DFT results

formula & space group & case & theory & remark & result & lab value \\
\hline
anti-Ruddlesden–Popper Ca4As2O & - & - & r²SCAN & - & lowest optical phonon at the zone centre (negative if imaginary) 107.3 cm⁻¹; mean electronic relative permittivity 6.919; long-wavelength refractive index (mean over directions) 2.631 & - \\
SrRuO3 (strontium ruthenium oxide) & Imma, #74 & - & vdW-DF-cx & doubtful: it includes the strain energy of another functional's geometry & formation energy -2.06 eV/atom & - \\
rutile WO2 & P42/mnm & - & rSCAN & - & density of states within about 0.2 eV of the Fermi level 0.285 states/eV per atom & - \\
MoGaAs (molybdenum gallium arsenide) & I4mm, #107 & +0.8% (110) biaxial strain & GGA-PBEsol & - & lattice constant a 3.288 Å; lattice constant c 8.398 Å; density 8.803 g/cm³; mean distance to the nearest neighbour 2.645 Å; shortest distance from Mo to its first shell of neighbours 2.620 Å; longest distance from Mo to its first shell of neighbours 3.288 Å & - \\
CsHgBr3 (cesium mercury bromide) & Pm-3m, #221 & under uniaxial strain of -3% in the [111] direction & WC & - & volume 33.8 Å³/atom & unstrained CsHgBr3 (Pm-3m): volume = 38.42 Å³/atom (diffraction) \\
V-Fe-Au compound V6FeAu & Pm-3, #200 & under +3.6% shear between [110] and [001] & GGA-PBEsol & - & mean distance to the nearest neighbour 2.338 Å; shortest distance from Fe to its first shell of neighbours 2.569 Å; longest distance from Fe to its first shell of neighbours 2.644 Å & - \\
Pd-Au-Sn compound PdAuSn8 & C222, #21 & under uniaxial strain of +3% in the [010] direction & LDA & - & longest distance from Pd to its first shell of neighbours 2.774 Å; mean transverse strain -0.967 % & - \\
HfSi2O6 & C222, #21 & - & HSE06@PBE & - & calculated smallest direct gap 7.016 eV & - \\
ZnCuRh4O8 (zinc copper rhodium oxide) & F-43m, #216 & -3.6% (111) biaxial strain & PBE+U & - & volume 10.9 Å³/atom & - \\
W-Cu-Al compound W2CuAl5 & P4/mmm, #123 & under uniaxial strain of -0.8% in the [100] direction & SevenNet-l3i5 (machine-learned potential) & - & energy relative to the unstrained cell -0.077 meV/atom; uniaxial stress, positive in tension 0.183 GPa & - \\
MgSn2SSe2 & P-3m1 & - & GGA-PBE & without LO-TO splitting & highest zone-center phonon 244 cm-1 & - \\
AsSb3STe5 & R3m & - & PBE+D3(BJ) & - & volume 28.8 Å³/atom & - \\
Ga4Sb3As & R3m, #160 & - & GGA-PBE & - & volume 29.0 Å³/atom & - \\
wurtzite InAs & P6_3mc, #186 & +0.5% (11-20) biaxial strain & LDA & - & energy relative to the unstrained cell 0.456 meV/atom; mean in-plane stress, positive in tension 0.536 GPa & - \\
W2Se3Te & Pmn2_1, #31 & - & PBE+D3(BJ) & - & lattice constant a 3.333 Å; lattice constant b 13.16 Å; lattice constant c 5.761 Å; density 9.625 g/cm³; mean distance to the nearest neighbour 2.568 Å & - \\
Pb2AlTaO6 & P4/mmm & - & GGA-PBEsol & - & lattice constant a 3.946 Å; lattice constant c 7.815 Å; density 9.805 g/cm³; mean distance to the nearest neighbour 2.083 Å; shortest distance from Ta to its first shell of neighbours 1.973 Å; longest distance from Ta to its first shell of neighbours 1.985 Å & - \\